{"compound": "LiAlPb2O6", "space_group": "R3, No. 146", "method": "DFT-LDA", "calculated largest Eg near the Fermi energy [eV]": 0.926, "calculated energy of the lowest unoccupied state relative to the highest occupied state [eV]": 0.926}
{"compound": "inverse spinel NiFe2O4", "space_group": "Imma, No. 74", "system": "V_O^{0} (next to 2 Fe and 2 Ni), cell size N_atoms = 28", "method": "r2SCAN meta-GGA", "calculated largest Eg near the Fermi energy [eV]": 0.241, "calculated energy of the lowest unoccupied state relative to the highest occupied state [eV]": 0.000}
{"compound": "ordered SnS1.5Se0.25Te0.25", "space_group": "R3m, No. 160", "system": "V_S^{0} (site 2 of 2), cell size N_atoms = 24", "method": "PBE0", "calculated largest Eg near the Fermi energy [eV]": 0.991, "calculated energy of the lowest unoccupied state relative to the highest occupied state [eV]": 0.991}
{"compound": "BaCaZnS3", "space_group": "Cmcm", "method": "PBE0", "calculated largest Eg near the Fermi energy [eV]": 3.903, "calculated energy of the lowest unoccupied state relative to the highest occupied state [eV]": 3.903}
{"compound": "K2ZnSi2O6", "space_group": "C222_1, No. 20", "system": "F_O (site 1 of 4), 1-in-24 replacement", "method": "HSE06 hybrid DFT", "calculated largest Eg near the Fermi energy [eV]": 5.331, "calculated energy of the lowest unoccupied state relative to the highest occupied state [eV]": 0.000}
{"compound": "MgCd2S3", "space_group": "Immm, No. 71", "system": "Se_S (site 2 of 2), 1-in-15 replacement", "method": "MN12-SX", "calculated largest Eg near the Fermi energy [eV]": 1.763, "calculated energy of the lowest unoccupied state relative to the highest occupied state [eV]": 1.763}
{"compound": "NaLaC2O6", "space_group": "Pmc2_1, No. 26", "system": "Si_C (site 1 of 2), 1-in-8 replacement", "method": "DD-r²SCANH", "calculated largest Eg near the Fermi energy [eV]": 8.546, "calculated energy of the lowest unoccupied state relative to the highest occupied state [eV]": 8.546}
{"compound": "ordered Mg0.125Cd0.5Zn0.375O", "space_group": "P3m1, No. 156", "system": "O_i^{0}, cell size N_atoms = 48", "method": "HSE06 hybrid DFT", "calculated largest Eg near the Fermi energy [eV]": 1.273, "calculated energy of the lowest unoccupied state relative to the highest occupied state [eV]": 1.273}
{"compound": "Ag3TaSSe3", "space_group": "R3m, No. 160", "method": "B1WC", "calculated largest Eg near the Fermi energy [eV]": 2.486, "calculated energy of the lowest unoccupied state relative to the highest occupied state [eV]": 2.486}
{"compound": "Fr2NaRhF6", "space_group": "Fm-3m, No. 225", "system": "Ca_Na, 1-in-4 replacement", "method": "DFT (PBEsol)", "calculated largest Eg near the Fermi energy [eV]": 1.038, "calculated energy of the lowest unoccupied state relative to the highest occupied state [eV]": 0.000}
{"compound": "alpha-GeTe", "space_group": "R3m, No. 160", "system": "Zn_Ge, 1-in-16 replacement", "method": "BEEF-vdW", "calculated largest Eg near the Fermi energy [eV]": 0.582, "calculated energy of the lowest unoccupied state relative to the highest occupied state [eV]": 0.582, "experiment": "undoped GeTe (R3m): optical gap = 0.5 eV"}
{"compound": "In2MnZr2S6", "space_group": "C2/m, No. 12", "method": "HSEsol", "remark": "not the ground state", "calculated largest Eg near the Fermi energy [eV]": 0.915, "calculated energy of the lowest unoccupied state relative to the highest occupied state [eV]": 0.915, "highest spin magnetic moment among all atomic sites [μ_B]": 4.520}
{"compound": "VInSbF6", "space_group": "P3, No. 143", "method": "TASK", "calculated largest Eg near the Fermi energy [eV]": 2.252, "calculated energy of the lowest unoccupied state relative to the highest occupied state [eV]": 2.252}
{"compound": "ordered In0.875Ga0.125Se0.5S0.5", "space_group": "P1, No. 1", "system": "V_In^{0} (site 3 of 7), cell size N_atoms = 32", "method": "rVV10", "calculated largest Eg near the Fermi energy [eV]": 0.294, "calculated energy of the lowest unoccupied state relative to the highest occupied state [eV]": 0.000}
{"compound": "stannite Cu2CdSnS4", "space_group": "I-42m", "method": "HSE06 hybrid DFT", "remark": "doubtful", "calculated largest Eg near the Fermi energy [eV]": 1.111, "experiment": "band gap = 1.39 eV (tetragonal)"}
{"compound": "GaAl5N5P", "space_group": "R3, No. 146", "system": "As_N (site 2 of 3), 1-in-10 replacement", "method": "evGW0@r²SCAN", "calculated largest Eg near the Fermi energy [eV]": 2.682, "calculated energy of the lowest unoccupied state relative to the highest occupied state [eV]": 2.682}
{"compound": "Ac2O3", "space_group": "P-3m1, No. 164", "system": "S_O (6-fold site), 1-in-27 replacement", "method": "HISS", "calculated largest Eg near the Fermi energy [eV]": 5.542, "calculated energy of the lowest unoccupied state relative to the highest occupied state [eV]": 5.542}
{"compound": "SnZrS3", "space_group": "Pnma, No. 62", "method": "BLYP", "calculated largest Eg near the Fermi energy [eV]": 1.054, "calculated energy of the lowest unoccupied state relative to the highest occupied state [eV]": 1.054, "experiment": "band gap = 1.21 eV (powder, optical measurement)"}
{"compound": "Ga2Se3", "space_group": "I4_1md, No. 109", "system": "Se_Ga^{0}, cell size N_atoms = 40", "method": "HSE06 hybrid DFT", "calculated largest Eg near the Fermi energy [eV]": 1.289, "calculated energy of the lowest unoccupied state relative to the highest occupied state [eV]": 1.289, "total spin moment per cell [μ_B]": 1, "highest spin magnetic moment among all atomic sites [μ_B]": 0.364, "experiment": "undoped Ga2Se3 (phase not stated): band gap = 2.0 eV"}
{"compound": "Ag2TiF6", "space_group": "P-31m, No. 162", "method": "LDA+U", "calculated largest Eg near the Fermi energy [eV]": 2.290, "calculated energy of the lowest unoccupied state relative to the highest occupied state [eV]": 2.290}
{"compound": "Cu3P2O8", "space_group": "R3, No. 146", "method": "HSE06 hybrid DFT", "remark": "not the ground state; doubtful", "calculated largest Eg near the Fermi energy [eV]": 3.355}
{"compound": "PdTe2O5", "space_group": "C2/c, No. 15", "system": "Se_Te, 1-in-8 replacement", "method": "Hartree-Fock", "remark": "doubtful: the cell isn't fully relaxed", "calculated largest Eg near the Fermi energy [eV]": 12.13, "calculated energy of the lowest unoccupied state relative to the highest occupied state [eV]": 12.13}
{"compound": "Ge7Si5", "space_group": "Pm", "system": "neutral Si-on-Ge antisite (site 5 of 7), 24-atom cell", "method": "DD-RSH-CAM", "calculated largest Eg near the Fermi energy [eV]": 0.940, "calculated energy of the lowest unoccupied state relative to the highest occupied state [eV]": 0.940}
{"compound": "ZnGeO3", "space_group": "Pnma, No. 62", "system": "P_O (4-fold site), 1-in-24 replacement", "method": "HISS", "calculated largest Eg near the Fermi energy [eV]": 2.460, "calculated energy of the lowest unoccupied state relative to the highest occupied state [eV]": 2.460, "total spin moment per cell [μ_B]": 1, "highest spin magnetic moment among all atomic sites [μ_B]": 0.390}